First-principles data

| Crystal | Space group | Case | Method | Remark | Result | experiment |
|---|---|---|---|---|---|---|
| TiVGe4 | F222 | (110) surface, 6.5 Å film | PBE | - | density of states within about 0.2 eV of the Fermi level 0.653 states/eV per atom | - |
| In2GaAl2As5 (11-20) | R3m | 8.3 Å thin film | r2SCAN | - | mean distance to the nearest neighbour 2.489 Å; distance between the film's outermost nuclei 7.173 Å; shortest distance between two atoms 2.417 Å | - |
| CuPt-ordered Ga0.5Al0.5As (11-20) | - | 6.1 Å thin film | WC | - | electron affinity 4.81 eV | - |
| D019 Mg0.75Cd0.25 (10-11) | - | 7.4 Å thin film | PBEsol | doubtful | density of states within about 0.2 eV of the Fermi level 0.429 states/eV per atom | - |
| BiSbSe2Te | R3m | - | PBE+D3(BJ) | - | lowest optical phonon at the zone centre (negative if imaginary) 50.09 cm⁻¹ | - |
| RbBa2PCl2 (11-20) | P-6m2 | 4.5 Å thin film | PBEsol | - | surface energy 0.36 J/m² | - |
| rock salt PbSe (110) | Fm-3m | 17.6 Å thin film | rSCAN | doubtful: it includes the strain energy of another functional's geometry | surface energy 0.38 J/m² | - |
| ordered CdBr1.5Cl0.5 | Fmm2 | - | PBE+D3(BJ) | - | formation energy -1.04 eV per atom | - |
| trigonal Te | P3_221 | - | LDA | - | volume 31.5 Å³ per atom | volume 33.94 Å³/atom (diffraction) |
| ScGa2N3 | P3m1 | neutral Li interstitial, 48-atom cell, from the pure elements | WC | doubtful: it includes the strain energy of another functional's geometry | formation energy 1.97 eV | - |
| CoNiSi4 (11-20) | R-3m | 3.8 Å thin film | PBEsol | - | mean distance to the nearest neighbour 2.282 Å; distance between the film's outermost nuclei 2.069 Å; shortest distance between two atoms 2.269 Å | - |
| Cs2TeI6 | Fm-3m | Sb_Te, 1 in every 4 substituted | PBEsol | - | substitution energy -0.24 eV | - |
| CsKCd2Cl6 | Fm-3m | - | PBE | - | mean electron effective mass 0.25 electron masses | - |
| PdNiGe2 | Pmn21 | (100) surface, 3.5 Å film | PET-OMat-S (machine-learned potential) | - | surface energy 0.92 J/m² | - |
| LaSbO4 | Pbcn | (010) surface, 6.5 Å film | HSE06@PBE | - | ionization potential 6.63 eV | - |
| brannerite CdV2O6 (010) | - | 5.3 Å thin film | vdW-DF-C09 | - | calculated smallest direct gap 2.159 eV | - |
| YAuGe (11-20) | P6_3mc | 6.7 Å thin film | r2SCAN | - | density of states within about 0.2 eV of the Fermi level 0.508 states/eV per atom | - |
| MnP | - | (100) slab, thickness: approx. 8 Å | PBE | - | net magnetic moment 1.01 μB per atom | - |
| wurtzite ZnSe | P63mc | (10-10) surface, 3.4 Å film | PBEsol | - | surface energy 0.32 J/m² | ZnSe (F-43m): surface energy 0.6 J/m² ((110) face, fracture energy, fracture experiments) |
| WRuO4 | Cmmm | - | PBEsol | - | formation energy -1.62 eV per atom | - |
| Zr2MoRh3 | R-3m | (0001) biaxial strain ε = -1.5% (a {111} plane of the underlying cubic structure) | RPBE | - | density of states within about 0.4 eV of the Fermi level 0.918 states/eV per atom | - |
| VPt3 (111) | Pm-3m | 6.8 Å thin film | PBE | - | surface energy 1.74 J/m² | - |
| ordered Si0.5Ge0.5O2 | P2_1 | - | rigid-ion Morse (force field) | - | volume 17.6 Å³ per atom | - |
| ZrMoN2 (11-20) | P-6m2 | 8.8 Å thin film | PBEsol | - | mean distance to the nearest neighbour 2.107 Å; distance between the film's outermost nuclei 7.585 Å; shortest distance between two atoms 1.989 Å | - |